Computed values

Task: estimate the DFT-r2SCAN result for the wurtzite aluminum arsenide(11-20) surface (P63mc) (d_slab = 6.0 Å) (remark: doubtful: it includes the strain energy of another functional's geometry).
Answer: surface formation energy 0.8 J m⁻²

Task: estimate the DFT-PBE result for trigonal HfSSe (P-3m1).
Answer: theoretical lowest direct bandgap 1.518 eV

Q: What does MACE-MPA-0 (machine-learned potential) give for a neutral Fe monovacancy in cubic Fe3Ag (Pm-3m) (32-atom supercell, Fe-rich conditions)?
A: The defect formation enthalpy ΔHf is 0.9 eV.

Task: estimate the DFT-PBE result for orthorhombic AuCuSn2 (Imm2).
Answer: formation energy per atom -0.1 eV/atom

Q: What does DFT-r2SCAN give for the rhombohedral PtAu(10-10) surface (R-3m) (d_slab = 4.1 Å)?
A: The D(E) averaged from about 0.2 eV below to about 0.2 eV above EF is 0.895 states/eV per atom.

Task: estimate the MACE-MPA-0 (machine-learned potential) result for orthorhombic ZrGeHf4O12 (I222).
Answer: ω_max(Γ) of the simulation cell 890.8 1/cm and mixing energy relative to GeHf2O6 and ZrHf2O6 in the C222 structure -1.131 meV/atom

Q: What does DFT (LDA) give for the (11-20) surface of WC-type NbN (P-6m2) (8.9 Å film) (remark: doubtful: it includes the strain energy of another functional's geometry)?
A: The surface formation energy is 3.3 J m⁻².

Q: What does HSE06@PBE give for KNaSb2O6 (R3)?
A: The theoretical max. energy gap near EF is 4.200 eV and the theoretical E_LUMO − E_HOMO is 4.200 eV.

In experiments on AuSn (P63/mmc), the formation enthalpy is -0.16 eV/atom (nickel arsenide structure).
Task: estimate the SevenNet-l3i5 (machine-learned potential) result for delta-AuSn (P63/mmc).
Answer: formation energy per atom -0.2 eV/atom

Q: What does DFT-r2SCAN give for the α-trititanium pentoxide(001) surface (d_slab = 14.6 Å) (remark: doubtful: it includes the strain energy of another functional's geometry)?
A: The surface formation energy is 1.2 J m⁻².

Q: What does DFT-PBEsol give for trigonal Ge7C (P3m1)?
A: The cell length a is 3.822 angstrom, the unit-cell edge length c is 12.72 angstrom, the density is 5.371 g/cm³, the average nearest-neighbor distance is 2.284 angstrom and the shortest nearest-neighbor distance is 2.016 angstrom.

Task: estimate the DFT (LDA) result for As substituting for Ge in GeSi7 (Pm) (1 in 4) (remark: doubtful: it includes the strain energy of another functional's geometry).
Answer: energy of substitution 0.5 eV

Q: What does PW91 give for a (001) slab of manganese(II) oxide (approx. thickness 11 Å, Fe instead of the outermost Mn)?
A: The E_vac − EF is 3.3 eV.

Task: estimate the SevenNet-l3i5 (machine-learned potential) result for the (010) surface of CoAgCu3 (Imm2) (7.2 Å film).
Answer: surface formation energy 1.4 J m⁻²

Experiment gives YAlO3 (P63/mmc) a volume of 12.34 Å³/atom (diffraction).
Q: What does DFT-PBE give for rhombohedral yttrium orthoaluminate (R-3c)?
A: The volume per atom is 10 Å³/atom.

Q: What does DFT-PBE give for a neutral Br vacancy (6-fold site) in CsLiBr2 (P4/nmm) (32-atom cell)?
A: The total spin moment per cell is 0.999 μB and the largest on-site spin moment is 0.016 μB.

Task: estimate the DFT-PBEsol result for the orthorhombic Cd3S2Se(010) surface (Imm2) (d_slab = 18.8 Å).
Answer: surface formation energy 0.4 J m⁻²

Q: What does PBE0 give for P substituting for S (site 2 of 2) in In3GaSe2S2 (P3m1) (1 in 8) (remark: doubtful)?
A: The total spin moment per cell is 0.500 μB and the largest on-site spin moment is 0.148 μB.

Experimentally, CdAl2S4 (tetragonal, I-4) has a band gap of 4.2 eV (approximate).
Task: estimate the DFT-r2SCAN result for spinel CdAl2S4 (Fd-3m).
Answer: theoretical max. energy gap near EF 3.007 eV and theoretical E_LUMO − E_HOMO 3.007 eV

Task: estimate the DFT-PBEsol result for trigonal Cs5RbCl6 (P-3m1).
Answer: electron effective mass m* 0.40 mₑ

Task: estimate the PET-OMAD-S (machine-learned potential) result for Ga replacing Al in B2 nickel monoaluminide (site fraction 1/16).
Answer: energy of substitution 0.5 eV

Task: estimate the DFT-PBE result for the hexagonal Hf3Sb(0001) surface (P63/mmc) (d_slab = 7.7 Å).
Answer: D(E) averaged from about 0.2 eV below to about 0.2 eV above EF 1.107 states/eV per atom

Q: What does DFT-PBEsol give for Ag5Hg (P3m1) (remark: doubtful: it includes the strain energy of another functional's geometry)?
A: The formation energy per atom is 0.0 eV/atom.

Q: What does DFT-r2SCAN give for a neutral Sn monovacancy (next to 3 Ge and 1 Si) in monoclinic ordered Sn0.2Si0.1Ge0.7 (Cm) (periodic cell with 30 atoms)?
A: The D(E) averaged from about 0.4 eV below to about 0.4 eV above EF is 0.210 states/eV per atom.